Computed values

- orthorhombic BaCdSiSe4 in #40: r2SCAN+rVV10 mean atomic volume 29 A^3/atom
- tetragonal CsCu5AuP2 in #129: r²SCAN modulus of rigidity 20 GPa, E 54 GPa
- orthorhombic TaMoB2 in #38, (001) surface: r²SCAN E_surf 3.6 J/m2
- monoclinic BCN in #6: HSE06 calculated minimum direct band gap 1.01 eV
- tetragonal KScTe2 in #140: HSE06 calculated band gap 2.1 eV
- La2BN3 in C2/m: PBEsol formation energy from the elements -1.3 eV per atom
- Zr2TaWC4 in P63/mmc: r²SCAN total magnetic moment per atom 0.0 μB/atom
- orthorhombic Mg2CdAs2 in #54, spin-unpolarized: r²SCAN formation energy from the elements -0.6 eV per atom
- AgSbTe2 in R3m: r2SCAN+rVV10 theoretical density 6.40 g cm⁻³, energy above the convex hull of competing phases 66 meV/atom, atomisation energy per atom 2.79 eV per atom [experimental value: AgSbTe2 (Fm-3m): density = 7.12 g/cm³ (composition may be Ag19Sb29Te52)]
- orthorhombic lanthanum oxide fluoride (LaOF) in #62, (201) surface: r²SCAN E_surf 0.9 J/m2
- monoclinic Bi3Sb2Cl15 in #9: r2SCAN+rVV10 bulk modulus B_0 12 GPa
- Pt2InGa in P21/m: r²SCAN modulus of rigidity 41 GPa, E 112 GPa
- TiTaGeSi3 in C2: r²SCAN bulk modulus B_0 163 GPa
- monoclinic Ba4BiAuGa6Se10S6 in #6: r²SCAN high-frequency dielectric constant ε_∞ (r2SCAN) 6.41
- rhombohedral AlCrV2O6 in #146: HSE06 calculated minimum direct band gap 3.02 eV, theoretical density 4.81 g cm⁻³, energy above the convex hull of competing phases 17 meV/atom
- trigonal NaYMgGe2Se6 in #149: r2SCAN+rVV10 total magnetic moment per atom 0.0 μB/atom
- tetragonal zirconium(IV) silicate (ZrSiO4) in #141: DD-r2SCANH with spin-orbit coupling calculated band gap 7.7 eV [experimental value: band gap = 6.5 eV (body-centred tetragonal, approximate)]
- rhombohedral TlGa25SbAs25 in #146: r2SCANh energy above the convex hull of competing phases 21 meV/atom
- orthorhombic Gd2Hf3 in #63, (100) surface: r²SCAN E_surf 0.7 J/m2
- La2MgSnO6 in P21/c: a hybrid's calculation of manganese's light (HSE06 ΔSCF on r2SCAN+U's structure, scaled to measurement) Mn²⁺ photoluminescence (PL) energy 1.73 eV
- Sr2Mg2As2Se in R-3m: HSE06 calculated band gap 2.1 eV
- orthorhombic Ca24Mg7PtO32 in #69: PBE0 calculated band gap 3.8 eV
- orthorhombic YFe2O5 in #55: r2SCAN+U mean atomic volume 11 A^3/atom
- tetragonal K2Li4SrGe24P24 in #83: HSE06 calculated minimum direct band gap 1.92 eV
- orthorhombic LiZnAsO4 in #62: r²SCAN total magnetic moment per atom 0.0 μB/atom
- orthorhombic InAlCl4 in #62: HSEsol calculated minimum direct band gap 4.81 eV, calculated band gap with SOC 4.72 eV, theoretical density 2.69 g cm⁻³, energy above the convex hull of competing phases 5 meV/atom
- orthorhombic Ba2ZnAlF9 in #62: r²SCAN formation energy from the elements -3.8 eV per atom
- triclinic Mo5ReSbTe7 in #1: r²SCAN total magnetic moment per atom 0.0 μB/atom
- MgNi28In8Ga3N8 in Pm, (001) surface, no spin: r²SCAN E_surf 1.1 J/m2
- tetragonal Al2SeO6 in #136, Cu_i: the study of a defect (r2SCAN, against HSE06's band edges) ΔE_f of the defect at midgap under optimal growth conditions for its formation 4.68 eV, interstitial incorporation energy of copper from its elemental phase, with the Fermi level at the centre of the band gap 3.20 eV
- CoPS in P213: HSE06 calculated minimum direct band gap 2.46 eV
- SnGeSi2 in I-42d, (105) surface: r²SCAN (remark: may be polar) E_surf 1.2 J/m2